1. D03 Mn3Ga, at p = 3 GPa: GGA-PBEsol net magnetic moment μ 0.01 μB per atom [experiment: Mn3Ga (cubic D0_3, Fm-3m): saturation moment per atom 0.133 μB (film, 300 K, on V-buffered MgO, possible atomic disorder)]
2. BaCu3O4 (Cmmm): PBEsol+SOC (remark: doubtful) net magnetic moment μ 0.07 μB per atom
3. Cu2RhCo4Ni (P4/mmm), with the lattice vectors of Ir2RhCo4Ni: GGA-PBEsol net magnetic moment μ 1.03 μB per atom
4. Ba4TiRu3O12 (R-3m), at p = 5 GPa: GGA-PBEsol net magnetic moment μ 0.12 μB per atom
5. gamma′-Ni3Al (Pm-3m), -2% biaxial strain in the (001) plane: GGA-PBEsol net magnetic moment μ 0.15 μB per atom [experiment: unstrained Ni3Al (L12, Pm-3m): saturation moment per atom 0.0575 μB]
6. GdScP2 (R-3m): PBEsol+SOC net magnetic moment μ 1.73 μB per atom
7. Co2GaGe (Fm-3m), uniaxially strained by +0.75% along [111]: DFT-LDA net magnetic moment μ 0.22 μB per atom
8. Fe2PdCo6 (C2/m): HSE06 hybrid DFT net magnetic moment μ 2.02 μB per atom
9. NpNi2Ge2 (I4/mmm): GGA-PBEsol (remark: not the ground state) net magnetic moment μ 0.75 μB per atom
10. YFe2S6 (P-31m): DFT-LDA net magnetic moment μ 0.00 μB per atom
11. Cr2PdTe6 (P-31m), uniaxially strained by +1% along [11-20]: OFR2 net magnetic moment μ 0.58 μB per atom
12. Mn2FeNi2CoAl2 (P-4m2), with the lattice vectors of Mn2FeIr2CoAl2: r2SCAN meta-GGA (remark: doubtful: the run may have ended in a false, metastable or unconverged electronic or spin state) net magnetic moment μ 1.52 μB per atom
13. LiMnI4 (P2/m): r2SCAN+rVV10 net magnetic moment μ 0.67 μB per atom
14. TaMnSe5 (P21/m): DFT-LDA (remark: not the ground state) net magnetic moment μ 0.52 μB per atom
15. USiS (P4/nmm): r2SCAN meta-GGA net magnetic moment μ 0.76 μB per atom
16. VMo2O8 (P-3m1): r2SCAN+rVV10+SOC net magnetic moment μ 0.09 μB per atom
17. Gd2Mo2O7 (C2/m): HSE06 hybrid DFT net magnetic moment μ 1.27 μB per atom [experiment: Gd2Mo2O7 (cubic pyrochlore, Fd-3m): saturation moment per atom 1.436 μB (powder, 2.5 K, magnetisation)]
18. SnTiMoSe6 (P3m1), with the lattice vectors of SnZrMoSe6: rVV10 (remark: doubtful) net magnetic moment μ 0.01 μB per atom
19. Ba3NiO4 (R-3c), uniaxially strained by +2% along [0001]: WC net magnetic moment μ 0.25 μB per atom
20. TaFeCo4 (F-43m): HSE06 hybrid DFT net magnetic moment μ 1.54 μB per atom
21. VPt2Te6 (P-3m1): TPSS net magnetic moment μ 0.19 μB per atom
22. Mn2FePtNi2 (P3m1): r2SCAN meta-GGA net magnetic moment μ 2.07 μB per atom
23. Ba4NiAgO8 (Cmmm), uniaxially strained by +1% along [100]: r2SCAN meta-GGA net magnetic moment μ 0.05 μB per atom
24. Fe6Ga2N (Fm-3m): HSE06 hybrid DFT net magnetic moment μ 2.07 μB per atom
25. PbCoF4 (C2/m): HSE06 hybrid DFT net magnetic moment μ 0.50 μB per atom
26. MnCoCdSi (P4mm): DFT-LDA net magnetic moment μ 0.61 μB per atom
27. V2MoS4Se2 (P-6m2): PBEsol+SOC net magnetic moment μ 0.17 μB per atom
28. Rb2CrCl2Br2 (I4/mmm), spins alternating (001) planes: PBEsol+U+SOC net magnetic moment μ 0.00 μB per atom
29. RbIn2TiCl6 (R3), -1.5% biaxial strain in the (0001) plane: MS-B86bl net magnetic moment μ 0.10 μB per atom
30. CeAs5 (P21/m): HISS net magnetic moment μ 0.17 μB per atom
31. VFe2Ni3 (P4/mmm), +2.4% biaxial strain in the (001) plane, other dimensions held: r2SCAN meta-GGA net magnetic moment μ 1.19 μB per atom
32. CrPd2Ag (P4/mmm), at p = 16 GPa: AM05 net magnetic moment μ 0.82 μB per atom